* intermetallic MnPd (C2/m), external pressure of 6 GPa: PBE net moment 0.00 μB/atom
* zavaritskite (BiOF): HSE06@PBE computed smallest direct gap 4.568 eV; vs measured: band gap 3.4 eV
* cadmium platinum hydride CdPtH6 (R-3m): HSE06@PBE computed smallest direct gap 4.301 eV
* wurtzite BN: PBE lowest optical phonon at the zone centre (negative if imaginary) 475.1 cm⁻¹
* indium telluride InTe, free-standing 2D crystal: RPBE electron affinity 3.77 eV
* intermetallic CrMnPt2Cd2 (R3m): PBE (remark: not the ground state) energy of formation 0.09 eV/atom
* intermetallic Fe6CoPt (P4/mmm), uniaxial [110] strain of -1%: revPBE net moment 2.28 μB/atom
* tin fluoride SnF4 (I4/mmm): PBE+D3(BJ) (remark: without LO-TO splitting) top optical phonon 650 cm-1
* potassium mercury phosphide K4HgP2 (R-3m): LDA computed smallest direct gap 0.959 eV
* niobium nitride Nb5N6 (P63/mcm): MACE-MPA-0 (machine-learned potential) volume 11.3 Å³/atom; vs measured: volume 11.02 Å³/atom (diffraction)
* Ga3PSb2 (I-4m2): PBE density 5.006 g/cm³, mean distance to the nearest neighbour 2.563 Å, lattice constant a 4.232 Å, lattice constant c 17.92 Å, mean distance from the Ga site to its 4 nearest neighbours 2.592 Å
* BiSb3SeTe5 (R3m), +3% uniaxial strain along [1-100]: PBEsol0 (remark: doubtful: the step to a band edge, which was taken from another method's bands, may not hold here) computed smallest direct gap 0.549 eV